[DFT (PBEsol)] germanium(IV) oxide (No. 141), S atom occupying an O lattice site (SO), on 1 of 20 sublattice sites: cell length a = 3.788 Å, length of lattice vector c = 9.155 Å, average distance from the dopant site to its 3 nearest neighbors = 2.219 Å, relative change in volume per atom = 4.023 %
[rev-vdW-DF2] hexagonal graphite (carbon), neutral C vacancy (VC) (site 1 of 2), calculated in a cell of 36 atoms (remark: doubtful: the moment doesn't fit the electron count, so bands are partly filled on this k-mesh): net magnetic moment of the simulation cell (spin only) = 0.747 μ_B, maximum local spin moment = 0.128 μ_B
[r2SCAN meta-GGA] (100) GeSc2SeTe3 surface (No. 44), 11.6-Å-thick slab: electron affinity = 4.15 eV
[DFT-LDA] 3R-tungsten(IV) sulfide, two-dimensional structure, 4 monolayers: calculated band gap = 0.98 eV [experiment: WS2 (R3m): optical gap 2.02 eV (film, 1 layer, photoluminescence band centre)]
[HSE06+D3(BJ)] diarsenic triselenide (No. 166), two-dimensional structure, 2 monolayers: ionization potential (IP) = 5.37 eV
[DFT (PBEsol)] ordered Sn0.25Ge0.25Si0.5O2 (No. 6): E_f = -2.15 eV/atom
[r2SCAN meta-GGA] aluminium nitride, (110) slab, thickness ~9 Å, In replacing the outermost Al atoms: vacuum work function = 3.45 eV
[DFT (PBEsol)] Hf2MoO8Zr (No. 38), neutral O-site vacancy (VO) (site 3 of 6), calculated in a cell of 24 atoms: calculated largest E_g near the Fermi energy = 1.249 eV, calculated energy separation between the highest filled and lowest empty states = 0.763 eV